[HSE06 hybrid DFT] Fe2Pd4CuPt (space group Cmmm) (remark: without LO-TO splitting): top zone-centre optical mode = 237 1/cm
[r2SCAN meta-GGA] ordered Mo1.5W0.5N (space group No. 25), +2% uniaxial strain along [001] (remark: without LO-TO splitting): top zone-centre optical mode = 561 1/cm
[MACE-MPA-0 (machine-learned potential)] AgSeO3 (space group No. 11) (remark: without LO-TO splitting): top zone-centre optical mode = 776 1/cm
[SevenNet-0 (machine-learned potential)] Ca2HgO3 (space group R-3m), on the lattice of Cd2HgO3 (remark: without LO-TO splitting): top zone-centre optical mode = 658 1/cm
[DFT (PBEsol)] CaZn2PBr3 (space group No. 6) (remark: without LO-TO splitting): top zone-centre optical mode = 367 1/cm
[PET-OMat-S (machine-learned potential)] Y3Sb2Te (space group P-3m1) (remark: without LO-TO splitting): top zone-centre optical mode = 172 1/cm
[MACE-MPA-0 (machine-learned potential)] K3AgCl4 (space group Cmmm) (remark: doubtful: it relaxed to a cell whose proportions differ from the given one's by over 8%; without LO-TO splitting): top zone-centre optical mode = 225 1/cm
[PET-OMAD-S (machine-learned potential)] LaPdGaN (space group P4/nmm) (remark: without LO-TO splitting): top zone-centre optical mode = 595 1/cm
[GFN1-xTB (tight binding)] GaAl3As3Sb (space group No. 8), -1% biaxial strain in the (100) plane (remark: without LO-TO splitting): top zone-centre optical mode = 366 1/cm
[vdW-DF3-opt2] SiSe2 (space group No. 164) (remark: without LO-TO splitting): top zone-centre optical mode = 455 1/cm [observed: SiSe2 (bulk chain structure of edge-sharing tetrahedra, Ibam): highest zone-centre phonon 515 cm⁻¹ (Raman)]
[rVV10] Hf2TiSSe5 (space group P3m1) (remark: without LO-TO splitting): top zone-centre optical mode = 298 1/cm
[HSE06 hybrid DFT] Ta2CrIr (space group No. 123) (remark: without LO-TO splitting): top zone-centre optical mode = 298 1/cm
[HSE06 hybrid DFT] Hf4GaPC2 (space group No. 187) (remark: without LO-TO splitting): top zone-centre optical mode = 560 1/cm
[r2SCAN meta-GGA] Al4AsS3 (space group No. 139) (remark: without LO-TO splitting): top zone-centre optical mode = 277 1/cm
[PET-MAD-S 1.6 (machine-learned potential)] Ti3Sn (space group No. 221) (remark: without LO-TO splitting): top zone-centre optical mode = 254 1/cm
[HSE06 hybrid DFT] Ta2AuAl (space group No. 123) (remark: without LO-TO splitting): top zone-centre optical mode = 355 1/cm